We ran MS-B86bl on HfZrSiP in R3m (on the lattice of HfZrAsP) and found that its DOS within ~0.2 eV of EF is 0.690 states/eV per atom and its mean Fermi speed is 2.976 10⁵ m/s.

We ran DFT-PBEsol on Ba2CuO4 in I4/mmm, No. 139 (cell parameters taken from Ba2AgO4) and found that its DOS within ~0.2 eV of EF is 0.800 states/eV per atom.

When CaMgAu2 in P4/mmm, No. 123 (+1.2% [100]/[001] shear strain) is calculated with DFT (LDA), the DOS within ~0.2 eV of EF is 0.398 states/eV per atom, the mean Fermi speed is 8.235 10⁵ m/s, the energy relative to the unstrained structure is 0.266 meV/atom and the shear stress is 0.388 GPa.

We ran DFT-PBEsol on FeBi2 in I4/mcm, No. 140 and found that its DOS within ~0.2 eV of EF is 0.941 states/eV per atom, its near-EF spin polarization is -60.50 %, its Hill shear modulus is 26.46 GPa, its aggregate Young's modulus Y (VRH) is 71.32 GPa, its single-crystal elastic constant C11 is 117.0 GPa and its single-crystal elastic constant C12 is 48.80 GPa.

When RhCoP in P4/nmm, No. 129 is calculated with DFT-HSE06, the DOS within ~0.2 eV of EF is 0.481 states/eV per atom.

When Pt4AgTiCu4 in Pmmm, No. 47 (at 10 GPa) is calculated with DFT-r2SCAN, the DOS within ~0.2 eV of EF is 0.465 states/eV per atom.

When AgPt2Zn in I-4m2, No. 119 (cell parameters taken from RhPt2Zn) is calculated with DFT-HSE06, the DOS within ~0.2 eV of EF is 0.354 states/eV per atom and the mean Fermi speed is 7.296 10⁵ m/s.

We ran DFT-PBEsol on Ni2CuAl in I4/mmm (-1% biaxial strain in the (001) plane) and found that its DOS within ~0.2 eV of EF is 0.350 states/eV per atom and its mean Fermi speed is 6.390 10⁵ m/s.

We ran DFT-r2SCAN on Ti5MoCo4 in P4/mmm, No. 123 (biaxially strained by -1.5% in the (110) plane) and found that its DOS within ~0.2 eV of EF is 0.941 states/eV per atom, its energy relative to the unstrained structure is 5.167 meV/atom and its mean biaxial stress (tension positive) is -4.392 GPa.

When Mg2ScWS3O3 in P1, No. 1 is calculated with DFT-r2SCAN (remark: doubtful: a missing or small moment may come from starting with too little spin, or none), the DOS within ~0.2 eV of EF is 0.320 states/eV per atom.

We ran HSE03 on Ta5Pt3 in Cmmm, No. 65 and found that its DOS within ~0.2 eV of EF is 0.592 states/eV per atom.

When hcp Co in P63/mmc, No. 194 (uniaxial [1-100] strain of +2%, laterally clamped) is calculated with PBEsol+SOC, the DOS within ~0.2 eV of EF is 0.870 states/eV per atom, the largest single-site spin moment (m_max) is 1.601 μB and the max. abs. orbital moment on a single atom is 0.075 μB. When unstrained Co (P63/mmc) is measured, the ordered moment is 1.71 μB (powder, for Co).

We ran DFT-r2SCAN on TiNbZn2 in P4/mmm, No. 123 (uniaxial [100] strain of +2%, laterally clamped) and found that its DOS within ~0.2 eV of EF is 0.626 states/eV per atom, its mean Fermi speed is 4.126 10⁵ m/s, its energy relative to the unstrained structure is 3.828 meV/atom and its axial stress under uniaxial loading (tensile positive) is 3.906 GPa.

When Mg2In in Pmmn, No. 59 is calculated with DFT-HSE06, the DOS within ~0.2 eV of EF is 0.281 states/eV per atom.

We ran HSEsol on TiTa2Ru3 in P4/mmm, No. 123 and found that its DOS within ~0.2 eV of EF is 0.772 states/eV per atom.

We ran r2SCAN+D3(BJ)-ATM on TaMo5 in Cmmm, No. 65 (at 15 GPa) and found that its DOS within ~0.2 eV of EF is 0.457 states/eV per atom.

We ran DFT-r2SCAN on ScGe2 in Cmcm (-1% biaxial strain in the (001) plane) and found that its DOS within ~0.2 eV of EF is 0.367 states/eV per atom, its energy relative to the unstrained structure is 1.852 meV/atom and its mean biaxial stress (tension positive) is -1.661 GPa.

We ran DFT-r2SCAN on Ba5In in P4/mmm, No. 123 (biaxially strained by -1.2% in the (100) plane) and found that its DOS within ~0.2 eV of EF is 1.429 states/eV per atom, its energy relative to the unstrained structure is 1.344 meV/atom and its mean biaxial stress (tension positive) is -0.303 GPa.

When YNi2B2C in I4/mmm, No. 139 (+2.4% biaxial strain parallel to (100), zero out-of-plane strain) is calculated with DFT (LDA), the DOS within ~0.2 eV of EF is 0.539 states/eV per atom.

When La5YIn2N2 in I4/mmm, No. 139 is calculated with HISS, the DOS within ~0.2 eV of EF is 0.373 states/eV per atom.

When Sc2ZnAl in Pmma, No. 51 is calculated with DFT-PBEsol, the DOS within ~0.2 eV of EF is 0.689 states/eV per atom, the Hill shear modulus is 45.01 GPa, the aggregate Young's modulus Y (VRH) is 114.3 GPa, the Poisson's ratio from the Hill-averaged bulk and shear moduli is 0.270, the polycrystalline longitudinal sound velocity is 5.890 km/s and the polycrystalline transverse sound velocity is 3.307 km/s.

When ReMoB2 in Amm2, No. 38 is calculated with r2SCAN+rVV10, the DOS within ~0.2 eV of EF is 0.421 states/eV per atom and the mean Fermi speed is 6.405 10⁵ m/s.

When YCu2Al3 in P6/mmm is calculated with DFT (LDA), the DOS within ~0.2 eV of EF is 0.251 states/eV per atom.

When GaBAsSb in Pmm2 is calculated with r2SCAN-L, the DOS within ~0.2 eV of EF is 0.031 states/eV per atom.